Calculations on PuGa2 (space group P6/mmm) with vdW-DF-cx yield a magnetic moment per atom of 1.84 Bohr magnetons per atom. Calculations on Nb2S3 (space group P21/m) with PET-MAD-S 1.6 (machine-learned potential) yield a volume per atom of 18.2 Å3/atom. With rVV10, we obtain for a 2D sheet of SnAt2 (double layer, interlayer rotation 180°, At at the Sn top site) an ionization energy of 5.53 eV. Calculations on Er2BiSe (space group R-3m, rhombohedral) with r2SCAN (remark: doubtful: the cells may be in different spin or electronic states, so their differences needn't come from the stated change) yield a density of electronic states g(E) within roughly 0.4 eV on either side of the Fermi level of 2.036 states/eV per atom, a spin polarization near E_F of -89.02 % and a largest single-site spin moment (m_max) of 2.699 Bohr magnetons. With PBEsol, we obtain for ordered GaAs0.5Sb0.5 (space group R-3m, rhombohedral) a ρ of 6.688 g/cm^3, an avg. NN distance r_NN of 2.699 angstrom, a lattice parameter along the a axis of 3.800 angstrom, a unit-cell edge length c of 20.02 angstrom and a mean nearest-neighbour (NN) distance of arsenic for a coordination number of 6 of 2.637 angstrom. Calculations on Mg2TiVIr2Zn2 (space group Pmn21) (2 + 2 superlattice) with LDA yield a θ_D from the mean sound velocity of 318.1 K. Calculations on HfCuGa (space group P63/mmc, hexagonal) with HSE06 yield a computed bandgap of 0.00 eV. Calculations on TiTaBi (space group P4/nmm, tetragonal) with HSE06 (remark: doubtful: the average over energy may be far from the value at the Fermi level itself, and can even change the other way) yield a density of electronic states g(E) within roughly 0.4 eV on either side of the Fermi level of 0.440 states/eV per atom. With SevenNet-l3i5 (machine-learned potential), we obtain for LaTeO (space group Cmce, orthorhombic) an E_f of -2.46 eV per atom. Calculations on ordered PtGeTe0.5Se0.5 (space group P21, monoclinic) (superlattice period 4 + 4) with PBEsol yield a volume per atom of 19.3 Å3/atom. With HSE06, we obtain for ZrRu2SiGe (space group Pmmn, orthorhombic) (superlattice period 2 + 2) an E_f of -0.79 eV per atom. Calculations on ordered In0.5Ga0.5P0.5Sb0.5 (space group P2221, orthorhombic) with PBEsol+D3 (remark: doubtful: it includes the strain energy of another functional's geometry) yield an E_f of -0.12 eV per atom. Calculations on fluorite-type PtAl2 (space group Fm-3m) with PBEsol yield an E_f of -0.88 eV per atom. When it is measured, the formation enthalpy is -252 kJ/mol, or -0.8706 eV/atom (quoted from the de Boer and Pretorius compilations). Calculations on Nb2Fe (space group I4/mmm) with LDA yield a compression modulus of 216 GPa. With MS-PBEl, we obtain for RuC (space group P-6m2) a volume per atom of 9.8 Å3/atom. With HISS+SOC, we obtain for ZrSnS2Se2 (space group Cm, monoclinic) (remark: doubtful) a computed bandgap of 0.57 eV.